rhombohedral dicalcium nitride (Ca2N) [R-3m] | HSE06+D3 | E_f -0.83 eV atom⁻¹
A15 vanadium-gallium | PBE0 (remark: in its own antiferromagnetic order) | magnetic moment 0.00 μ_B/atom
V2GeC MAX phase | r²SCAN, harmonic (remark: the same as without the splitting, since it is a metal in r²SCAN) | maximum Gamma-point phonon wavenumber with the LO-TO correction 665 1/cm
α-ThSi2-type lanthanum disilicide | vdW-DF3-opt2 | unit cell dimension a 4.310 angstrom | unit-cell parameter c 13.865 angstrom; vs experiment: a = 4.28, c = 13.75 Å (C_c (ThSi2 type))
α-anhydrous borax | MACE-MPA-0 (a learned potential that was trained on PBE), at its own relaxed structure and not DFT's | cell volume per atom 11.9 Å3/atom; vs experiment: volume = 10.13 Å³/atom (diffraction)
orthorhombic NiLu [Pnma] | HSE06 | cell volume per atom 18.6 Å3/atom
Fe2P-type Pt2Ge | r²SCAN-L | unit cell dimension a 6.795 angstrom | unit-cell parameter c 3.569 angstrom; vs experiment: a = 6.68, c = 3.53 Å (Fe2P type)
D024 Pd3Zr | r²SCAN+D4 | E_f -0.84 eV atom⁻¹; vs experiment: formation enthalpy = -337.6 kJ/mol (powder, direct synthesis calorimetry)
pyrite-type OsS2 [Pa-3] | r²SCAN-L | E_f -0.44 eV atom⁻¹; vs experiment: formation enthalpy = -35 kcal/mol (298 K)
ε-Cu3Sn [Cmcm] | PBE | unit cell dimension a 5.567 angstrom | unit cell dimension b 48.707 angstrom | unit-cell parameter c 4.317 angstrom; vs experiment: a = 5.519, b = 47.768, c = 4.332 Å (293 K, diffraction, on the paper's own axes)
LiYF4 [I41/a], on the r2SCAN structure | HISS | calculated bandgap 11.52 eV; vs experiment: band gap = 10.0 eV (scheelite)
orthorhombic thallium tetrathiophosphate (Tl3PS4) [Pnma] | r2SCAN | E_f -0.53 eV atom⁻¹
hexagonal Sn3Zr5 [P6_3/mcm] | r2SCAN | cell volume per atom 22.8 Å3/atom
inyoite (CaB3O3(OH)5·4H2O) | MS2 | unit cell dimension a 8.314 angstrom | unit cell dimension b 12.173 angstrom | unit-cell parameter c 10.637 angstrom | lattice parameter β 113.48 degrees
scheelite-type calcium molybdate [I4_1/a] | RPBE | unit cell dimension a 5.363 angstrom | unit-cell parameter c 11.853 angstrom; vs experiment: a = 5.23, c = 11.44 Å
red bronze Mo3KO9 | RPBE | unit cell dimension a 23.205 angstrom | unit cell dimension b 7.677 angstrom | unit-cell parameter c 6.378 angstrom | lattice parameter β 87.30 degrees
tetragonal Pb2RbBr5 [I4/mcm], using the r2SCAN-rVV10 relaxed structure | DD-r²SCANH with spin-orbit coupling | calculated bandgap 3.97 eV; vs experiment: optical gap = 3.42 eV (polarized optical absorption edge)
cubic Ga2Au [Fm-3m] | r2SCAN | cohesive energy per atom 3.26 eV atom⁻¹
α-bismuth niobate | HSEsol | calculated smallest valence-to-conduction band separation at the same k-point 4.41 eV; vs experiment: BiNbO4 (P-1): optical gap = 3.36 eV (at an unstated temperature, by diffuse reflectance, on a polycrystal)
α-copper(I) thiocyanate | PBEsol | unit cell dimension a 6.519 angstrom | unit cell dimension b 10.922 angstrom | unit-cell parameter c 7.092 angstrom; vs experiment: a = 6.662, b = 10.994, c = 7.224 Å (diffraction, on the paper's own axes)
triclinic Ce6Si4S17 [P-1] | PBE | E_f -1.44 eV atom⁻¹
tetragonal Cr5Si3 [I4/mcm] | r2SCAN | spin moment per Cr atom 2.33 Bohr magnetons | spin moment per Si atom 0.01 Bohr magnetons
trigonal Cu3MgO6H6Cl2 [P-3m1] | optB86b-vdW | cell volume per atom 10.7 Å3/atom; vs experiment: volume = 10.88 Å³/atom (293 K, diffraction)
alpha-cesium chloride [Pm-3m] | r2SCAN | B_0 18 GPa; vs experiment: bulk modulus = 17.4 GPa (shock wave)
monoclinic dithallium tritelluride (Tl2Te3) [Cc], using the r2SCAN-rVV10 relaxed structure | HSE06 with spin-orbit coupling | calculated bandgap 0.51 eV; vs experiment: Tl2Te3 (C2/c): band gap = 0.7 eV
orthorhombic potassium ferrite (KFeO2) [Pbca] | LAK | cell volume per atom 15.7 Å3/atom; vs experiment: volume = 15.55 Å³/atom (diffraction)
β1-trinickel silicide | r²SCAN+rVV10 | elastic stiffness c33 358 GPa | elastic stiffness c44 156 GPa | elastic stiffness c66 156 GPa
monoclinic Hg3Bi2S2Cl8 [C2/m] | PBE0 | calculated smallest valence-to-conduction band separation at the same k-point 4.63 eV; vs experiment: band gap = 3.26 eV (optical measurement)
B1 yttrium nitride | r²SCAN0 | E_f -1.98 eV atom⁻¹; vs experiment: formation enthalpy = -71.5 kcal/mol, or -1.55 eV/atom (fcc, 298 K)
nickel orthosilicate spinel | HSE06+D3 (remark: D3 may have made this false) | calculated smallest valence-to-conduction band separation at the same k-point 5.00 eV
monoclinic Al4BaSe7 [Pc] | HSEsol | calculated bandgap 3.36 eV
perovskite sodium manganese trifluoride | revTPSS | elastic stiffness c33 88.0 GPa | elastic stiffness c44 19.1 GPa | elastic stiffness c66 25.1 GPa